trigonal Ga2Pd2ScLa (No. 164) was studied in MACE-MPA-0 (machine-learned potential), where its E_form equals -0.87 eV per atom.
WPd3 (P63/mmc) was studied in BEEF-vdW (remark: without LO-TO splitting), where its highest phonon wavenumber at q = 0 (without LO–TO splitting) equals 226 cm⁻¹.
zinc blende gallium monoarsenide (No. 216) (under uniaxial strain of +3% in the [001] direction) was studied in GGA-PBEsol, where its total energy per atom referenced to zero strain equals 5.097 meV atom⁻¹ and its tension-positive uniaxial stress equals 2.475 GPa.
Within PET-OMat-S (machine-learned potential), Zr2AuAg (P4/mmm) is found to have a second-order elastic constant C44 of 66.71 GPa, a ν_H of 0.407, a longitudinal wave speed c_L in a polycrystal of 3.672 km s⁻¹, a polycrystalline transverse sound velocity of 1.451 km s⁻¹ and an elastic Debye temperature θ_D of 181.1 K.
orthorhombic calcium trisulfide (No. 41) was studied in Hartree-Fock (remark: doubtful: it relaxed to a cell whose proportions differ from the given one's by over 8%), where its maximum phonon frequency at Γ (simulation cell) equals 586.5 cm⁻¹.
Within LDA, orthorhombic Au5Ta (No. 38) is found to have a density of states within about 0.4 eV of the Fermi energy of 0.402 states/eV per atom.
rhombohedral Al2GaBP4 (No. 160) was studied in r²SCAN (remark: without LO-TO splitting), where its highest phonon wavenumber at q = 0 (without LO–TO splitting) equals 725 cm⁻¹.
orthorhombic nickel diphosphide (No. 58) was studied in PET-OMAD-S (machine-learned potential), where its V/N equals 13.5 Å³/atom. In experiments on NiP2 (C2/c), the volume is 14.59 Å³/atom (diffraction).
trigonal Pt3SSe3Te2 (No. 156) was studied in HSE06+D3(BJ) (remark: doubtful: it relaxed to a cell whose proportions differ from the given one's by over 8%), where its calculated bandgap equals 0.00 eV.
Ti2NbWAl2 (I4mm) was studied in r²SCAN, where its E_form equals -0.28 eV per atom.
monoclinic ScSbSeTe2 (No. 12) was studied in rVV10 (remark: without LO-TO splitting), where its highest phonon wavenumber at q = 0 (without LO–TO splitting) equals 235 cm⁻¹.
rhombohedral GaAuS2 (No. 166) was studied in GGA-PBEsol, where its lowest optical phonon frequency at Γ (imaginary shown as negative) equals 67.58 cm⁻¹, its ⟨ε_∞⟩ equals 9.571, its lattice thermal conductivity κ_⊥ (normal to c) at 300 K equals 3.929 W m⁻¹ K⁻¹ and its n_∞ (orientational average) equals 3.094.
Within LDA, orthorhombic Pb2OFI (No. 67) (remark: doubtful: it includes the strain energy of another functional's geometry) is found to have an E_form of -1.63 eV per atom.
hexagonal SnGaV4C2 (No. 187) was studied in GGA-PBEsol, where its lowest optical phonon frequency at Γ (imaginary shown as negative) equals 85.02 cm⁻¹.
trigonal TiSi2C3 (No. 156) (under uniaxial strain of -3% in the [0001] direction) was studied in TM, where its V/N equals 11.0 Å³/atom.
Within LDA, orthorhombic AuYCaTe3 (No. 63) is found to have a hole effective mass (harmonic mean over directions) of 0.249 m_e.
Within GGA-PBEsol, monoclinic MoW4Nb (No. 12) ([010] axis strained by +3%, remaining dimensions unchanged) is found to have a lowest optical phonon frequency at Γ (imaginary shown as negative) of 148.8 cm⁻¹.
Within SevenNet-l3i5 (machine-learned potential), Mg2HgZn3O6 (P3m1) is found to have a lowest optical phonon frequency at Γ (imaginary shown as negative) of 25.71 cm⁻¹.
InAl2BN4 (P-42m) (+3.6% uniaxial strain along [001]) was studied in r²SCAN, where its total energy per atom referenced to zero strain equals 9.250 meV atom⁻¹ and its tension-positive uniaxial stress equals 8.575 GPa.
Within GGA-PBEsol, orthorhombic CdLi2Cl2Br2 (No. 65) (keeping the Li2MgCl2Br2 lattice) is found to have an ε(0) of 12.5.
Within SCAN+rVV10, trigonal SeP2O6F2 (No. 147) is found to have an E_form of -2.00 eV per atom.
Within GGA-PBEsol, trigonal Cd5MgSe4Te2 (No. 157) is found to have a second-order elastic constant C13 of 33.02 GPa, a second-order elastic constant C33 of 75.73 GPa, a second-order elastic constant C44 of 12.06 GPa, a ν_H of 0.362, a longitudinal wave speed c_L in a polycrystal of 3.485 km s⁻¹ and a polycrystalline transverse sound velocity of 1.622 km s⁻¹.
Within r2SCAN+SOC, monoclinic Ba4TeSI2 (No. 10) is found to have a density of states within about 0.2 eV of the Fermi energy of 0.472 states/eV per atom.
monoclinic Zn5MgTeSSe4 (No. 8) was studied in LDA (remark: doubtful: it includes the strain energy of another functional's geometry), where its E_form equals -0.69 eV per atom.